[r²SCAN+rVV10] K2PdBr2Cl2 in Pmm2: cell volume per atom = 30 A^3/atom
[r²SCAN+U] MnCrWO6 in P-1: cell volume per atom = 11 A^3/atom
[DFT (r2SCAN)] Bi4Cu4S9 in Pnma: cell volume per atom = 21 A^3/atom; vs observed: volume = 21.58 Å³/atom (diffraction)
[r²SCAN+rVV10] C10H20O2 in P2_1: cell volume per atom = 8 A^3/atom
[DFT (r2SCAN)] ZrPd7As2 in I4/mmm: cell volume per atom = 16 A^3/atom
[DFT (r2SCAN)] PrNdCu2O2S2 in P4mm: cell volume per atom = 16 A^3/atom
[DFT (r2SCAN)] Ta6Ni16Ge7 in Fm-3m: cell volume per atom = 13 A^3/atom
[DFT (r2SCAN)] Ca2MgZn16 in R3m: cell volume per atom = 16 A^3/atom
[DFT (r2SCAN)] Yb7Ni4InGe12 in P4/m: cell volume per atom = 19 A^3/atom; vs observed: volume = 18.43 Å³/atom (293 K, diffraction)
[DFT (r2SCAN)] LaPd2SbP in P4/nmm: cell volume per atom = 21 A^3/atom
[r²SCAN+rVV10] CoAuTe4 in P2/m: cell volume per atom = 25 A^3/atom
[r²SCAN+rVV10] K2ScCl5 in Pnma: cell volume per atom = 27 A^3/atom